| formula | symmetry | system | functional | remark | result | measured |
|---|---|---|---|---|---|---|
| TiTaCr4 intermetallic | F-43m, no. 216 | +1% equibiaxial strain in (110) | r²SCAN | - | frequency of the lowest Γ-point optical mode (negative values denote imaginary frequencies) 173.8 1/cm | - |
| HgTe | F-43m | - | HSE | - | average volume per atom 35.4 Å3/atom | volume 33.85 Å³/atom (diffraction) |
| Pd2In3 | P-3m1 | +2.4% uniaxial strain along [0001], other dimensions held | r²SCAN | doubtful: the k-mesh, or the interpolation on it, may be too coarse; without LO-TO splitting | top zone-centre optical mode 165 1/cm | - |
| NaCP | Cc | - | PET-OMat-S (machine-learned potential) | - | formation enthalpy 0.59 eV atom⁻¹ | - |
| MgCu2Ga intermetallic | Fm-3m, no. 225 | - | GGA-PBEsol | without LO-TO splitting | top zone-centre optical mode 289 1/cm | - |
| YCuIn3 intermetallic | Fmm2, no. 42 | - | HISS+SOC | - | calculated bandgap 0.00 eV | - |
| SrMn2Sn2 intermetallic | I4/mmm, no. 139 | - | GGA-PBEsol | - | density of states N(E) averaged over approximately EF ± 0.2 eV 0.485 states/eV per atom; largest single-site spin moment (m_max) 3.472 μ_B | - |
| RhSn2 intermetallic | Fm-3m, no. 225 | - | r²SCAN | - | average volume per atom 21.4 Å3/atom | RhSn2 (I4/mcm): volume 19.25 Å³/atom (diffraction) |